First-principles data

Cu₂PbS₂Se (Imm2, #44) | HSE06 | V/N 22 Å³/atom
TaNbAsBi (Pc) | HSE06 | V/N 20 Å³/atom
ordered Ti₀.₅Zr₀.₅Cu (P4mm, #99) | MACE-MPA-0 (machine-learned potential) | V/N 16 Å³/atom
Ta6GaSi (Pm-3) | r2SCAN | V/N 17 Å³/atom
ZrVCr₄ (F4̄3m, #216) | HSE06 | V/N 13 Å³/atom
CaIn₄BiSb (Cm, #8) | PET-MAD-S 1.6 (machine-learned potential) (remark: doubtful: it relaxed to a cell whose proportions differ from the given one's by over 8%) | V/N 28 Å³/atom
NiCuSn₄ (P4/mmm, #123) | TM | V/N 21 Å³/atom
CaZn2P2 (P-3m1), +1.5% uniaxial strain along [11-20] | r2SCAN | V/N 19 Å³/atom; vs measured: unstrained CaZn2P2 (P-3m1): volume 19.31 Å³/atom (diffraction)
Ba2Pt2ZnCd (C2/m) | PBEsol | V/N 26 Å³/atom
La₂Rh (Fm3̄m, #225) | HSE06 | V/N 30 Å³/atom
Ni₂CuIn (P4/mmm, #123) | HSE12s | V/N 13 Å³/atom
PdCuGa2 (Fm-3m) | rSCAN | V/N 14 Å³/atom